Computed values

When CdSn4Se5 [I4/m] (-1.5% biaxial strain in the (001) plane) is calculated with r²SCAN (remark: doubtful: the cells may differ in a second way, such as a distortion that only some of them made, so their differences needn't come from the stated change), the V/N is 26.3 A^3/atom.

We ran GGA-PBEsol on KMg2F5 [Immm, no. 71] and found that its V/N is 11.6 A^3/atom.

We ran DFT-LDA on CO2 [P42/mnm] and found that its V/N is 12.3 A^3/atom. Measurements on CO2 (Pa-3) find a volume of 14.82 Å³/atom (150 K, diffraction).

We ran r²SCAN on Ti3MnPd4 [P4/mmm] (-1.6% biaxial strain in the (001) plane) and found that its V/N is 14.7 A^3/atom.